Computed values

Calculations on MoAsF6 in R-3 with DFT (PBEsol) yield a largest local magnetic moment (spin contribution) of 2.443 Bohr magnetons and a median energy of optical excitations of 7.090 eV.
Calculations on Gd2S2Te in P-3m1 with DFT (PBEsol) yield a largest local magnetic moment (spin contribution) of 6.770 Bohr magnetons.
With DFT (PBEsol), we obtain for Cr2Sr2O5 in Pmmm (in the Sr2Ti2O5 lattice) (remark: doubtful) a largest local magnetic moment (spin contribution) of 2.548 Bohr magnetons.
With DFT (PBEsol), we obtain for Ni6Pd5Pt in Pmm2 a largest local magnetic moment (spin contribution) of 0.799 Bohr magnetons.
Calculations on copper niobate in P4_2/mnm with optB86b-vdW+U yield a largest local magnetic moment (spin contribution) of 0.686 Bohr magnetons.
Calculations on LiFeBr2I2 in C2 (+1.5% biaxial strain in the (001) plane) with DFT (r2SCAN) yield a largest local magnetic moment (spin contribution) of 3.804 Bohr magnetons, an energy difference ΔE with respect to the unstrained lattice of 0.747 meV/atom and a half-trace of the in-plane stress tensor (compression negative) of 0.212 GPa.
With DFT (PBEsol), we obtain for GdVO4 in I41/amd a largest local magnetic moment (spin contribution) of 6.784 Bohr magnetons.
With PBEsol+D3(BJ), we obtain for copper metasilicate in Pmma ((001) in-plane biaxial strain of -0.8%) (remark: not the ground state) a largest local magnetic moment (spin contribution) of 0.629 Bohr magnetons.
Calculations on TaCu2ScO6 in R3 with PBEsol+SOC (remark: doubtful) yield a largest local magnetic moment (spin contribution) of 0.607 Bohr magnetons and a magnitude of the largest atomic orbital magnetic moment of 0.081 Bohr magnetons.
Calculations on holmium monoselenide in I4/mmm with DFT (PBEsol) yield a largest local magnetic moment (spin contribution) of 3.405 Bohr magnetons.
Calculations on VTiO4 in I-4m2 with hybrid DFT (HSE06) yield a largest local magnetic moment (spin contribution) of 1.098 Bohr magnetons.
With HSEsol, we obtain for CrLiS2 in C2/m (under 6 GPa pressure) a largest local magnetic moment (spin contribution) of 2.925 Bohr magnetons. Experiment gives CrLiS2 (P-3m1) at ambient pressure an ordered moment of 2.26 μB (powder, for Cr, neutron diffraction).
Calculations on neptunium tribromide in P6_3/m with HSE03 yield a largest local magnetic moment (spin contribution) of 3.971 Bohr magnetons.
Calculations on vanadium monotelluride in Cmcm (+2.4% [100] uniaxial strain, lateral dimensions fixed) with DFT (r2SCAN) yield a largest local magnetic moment (spin contribution) of 2.301 Bohr magnetons.
Calculations on C10H22MnN4O16P4 in P-1 (under 7.5 GPa pressure) with HSEsol yield a largest local magnetic moment (spin contribution) of 4.352 Bohr magnetons.
Calculations on CoC4N2H4Cl2 in Cmmm with r2SCAN+rVV10 yield a largest local magnetic moment (spin contribution) of 0.989 Bohr magnetons.
With DFT (PBEsol), we obtain for Ag3Pt4Ir in P3m1 (remark: doubtful) a largest local magnetic moment (spin contribution) of 0.118 Bohr magnetons.
Calculations on Sn4VS8Se2 in P3m1 with hybrid DFT (HSE06) yield a largest local magnetic moment (spin contribution) of 1.374 Bohr magnetons.
With M08-HX, we obtain for CrMgRbCl6 in P312 (in the RbMgCrBr6 lattice) a largest local magnetic moment (spin contribution) of 3.098 Bohr magnetons.
With DFT (PBEsol), we obtain for FeCrSi2 in Fm-3m a largest local magnetic moment (spin contribution) of 0.823 Bohr magnetons.
With WC, we obtain for SrB2MnO6 in R-3 (spiral order, spins rotating in 120° steps) a largest local magnetic moment (spin contribution) of 2.414 Bohr magnetons and an energy relative to the solution from a ferromagnetic initial guess of 8.077 meV per Mn atom.
Calculations on VBaAs2O8 in C2/m ((001) in-plane biaxial strain of +0.5%) with hybrid DFT (HSE06) yield a largest local magnetic moment (spin contribution) of 0.985 Bohr magnetons.
With hybrid DFT (HSE06), we obtain for rhombohedral Cr2Se3 in R-3 a largest local magnetic moment (spin contribution) of 3.233 Bohr magnetons. In experiments on it, the ordered moment is 2.6 μB (for Cr, 6.5 K, quoted from the magnetic structure study of Adachi et al.).
Calculations on Li4CoSn2S7 in C2 with optB86b-vdW yield a largest local magnetic moment (spin contribution) of 2.263 Bohr magnetons.
With DFT (LDA), we obtain for CoBaSeSO8 in Cm (up-up-down spin configuration) a largest local magnetic moment (spin contribution) of 2.497 Bohr magnetons.
With HISS, we obtain for Mn2Sc in Fd-3m (remark: doubtful) a largest local magnetic moment (spin contribution) of 4.343 Bohr magnetons, a VRH Poisson's ratio of 0.088, a polycrystalline longitudinal sound velocity of 4.450 km/s, a transverse elastic wave velocity in the polycrystal of 2.992 km/s and a Debye temperature derived from elastic moduli of 353.0 K.
Calculations on Mo2Y5O12 in C2/m (-1.5% uniaxial strain parallel to [100]) with DFT (r2SCAN) yield a largest local magnetic moment (spin contribution) of 0.331 Bohr magnetons, an energy difference ΔE with respect to the unstrained lattice of 2.288 meV/atom and an axial stress under uniaxial loading (tensile positive) of -3.522 GPa.
Calculations on Mn4MgS3Se2 in R3m with HSE12 (remark: not the ground state) yield a largest local magnetic moment (spin contribution) of 4.630 Bohr magnetons.
Calculations on RhMn2Se4 in C2/m (up-up-down spin configuration) with AM05 yield a largest local magnetic moment (spin contribution) of 3.328 Bohr magnetons and an energy relative to the solution from a ferromagnetic initial guess of -6.985 meV per Mn atom.
With r2SCAN0, we obtain for Mo2BaO4 in Imma a largest local magnetic moment (spin contribution) of 2.394 Bohr magnetons.
With PBEsol+SOC, we obtain for SmNaCs2Cl6 in Fm-3m (under 8 GPa pressure) a largest local magnetic moment (spin contribution) of 4.944 Bohr magnetons and a magnitude of the largest atomic orbital magnetic moment of 2.395 Bohr magnetons.
Calculations on CrLi2RbO4 in I-42m (FM) with v2-sregTM yield a largest local magnetic moment (spin contribution) of 0.888 Bohr magnetons.